C10Cl8 in P21/c by HSE06+D3(BJ) (remark: doubtful: it includes the strain energy of another functional's geometry) => formation energy per atom -0.03 eV atom⁻¹
NbTi2PbO6 in Fm-3m, at a pressure of 8 GPa by PBEsol => magnetic moment 0.25 μB/atom
CaSnO3 (calcium tin oxide) in R-3 by HSE06 => volume per atom 13.4 Å³/atom; vs experimental value: volume = 13.29 Å³/atom (diffraction)
B4NP2As in Pmm2, at a pressure of 3 GPa by rev-vdW-DF2 => volume per atom 13.4 Å³/atom
Hg3ZnS2Se2 in Fmm2 by r2SCAN => volume per atom 26.0 Å³/atom
C20H20S2 in P-1 by evGW0@r2SCAN => computed VBM–CBM gap 4.80 eV
ZnCd2MgTe4 in R3m, -2.25% biaxial strain parallel to (0001), zero out-of-plane strain by PBEsol => average electron effective mass 0.10 m_0
Ni6Mn5Fe in C2/m by BEEF-vdW (remark: doubtful) => magnetic moment 0.90 μB/atom
NbFe2Ni5 in I4/mmm by r2SCAN => density of electronic states g(E) within roughly 0.2 eV on either side of the Fermi level 0.627 states/eV per atom, spin polarization near EF -75.33 %, modulus of rigidity (Hill average) 81.83 GPa, VRH-averaged elastic modulus E 216.2 GPa, elastic stiffness constant C11 353.4 GPa, elastic stiffness constant C12 80.55 GPa
Zr2In2Se3S3 in Pm, +2% (001) biaxial strain by LDA => density of electronic states g(E) within roughly 0.2 eV on either side of the Fermi level 0.627 states/eV per atom
TlMnNb6 in Pm-3 by HSE06 (remark: without LO-TO splitting) => top zone-centre optical mode 280 cm-1
C4H8N10O8 in P-1, at a pressure of 1 GPa by HSE06+D3(BJ) (remark: doubtful: the cell isn't fully relaxed) => average electron effective mass 4.10 m_0
FeScGe in I4/mmm, ferromagnetic (100) planes stacked antiferromagnetically by r2SCAN => volume per atom 16.5 Å³/atom
Hg2Pb3S4Se in R3m by SCAN (remark: doubtful: so small a gap may close between the k-points) => computed VBM–CBM gap 0.07 eV
Ir7Cr in Fm-3m by PBEsol+SOC => magnetic moment 0.17 μB/atom
GaSc2YN4 in Cm by r2SCAN => hole eff. mass (directional harmonic avg.) 0.558 m_0, modulus of rigidity (Hill average) 99.00 GPa, VRH-averaged elastic modulus E 250.5 GPa, Poisson's ratio (Voigt–Reuss–Hill average) 0.265, speed of sound (longitudinal, polycrystalline) 7.648 km s⁻¹
HgLi2SiSSe3 in Cm by evGW@r2SCAN => computed direct band gap 3.115 eV
SnGe7C2 in I-4m2, +1.5% uniaxial deformation along [100] by MGGAC (remark: doubtful) => density of electronic states g(E) within roughly 0.2 eV on either side of the Fermi level 0.157 states/eV per atom
Ta6CrMo5 in Immm by r2SCAN+rVV10 => density of electronic states g(E) within roughly 0.4 eV on either side of the Fermi level 0.795 states/eV per atom
In3Y3RhCuZn in P-62c by PBEsol => density of electronic states g(E) within roughly 0.4 eV on either side of the Fermi level 0.579 states/eV per atom
Al2MgGeO6 in R-3 by PBEsol => elastic stiffness constant C13 44.43 GPa, elastic stiffness constant C33 186.3 GPa, elastic stiffness constant C44 47.39 GPa, 50th-percentile optical transition energy 11.61 eV, Poisson's ratio (Voigt–Reuss–Hill average) 0.244, speed of sound (longitudinal, polycrystalline) 7.959 km s⁻¹
Ir2NpSi2 in P4/nmm, +2.25% uniaxial deformation along [001] by PBEsol (remark: not the ground state) => average transverse strain -0.770 %
Li2PbPH in Cmcm by HSEsol => computed VBM–CBM gap 0.00 eV
SnAu4Sc in F-43m by LDA => density of electronic states g(E) within roughly 0.2 eV on either side of the Fermi level 0.486 states/eV per atom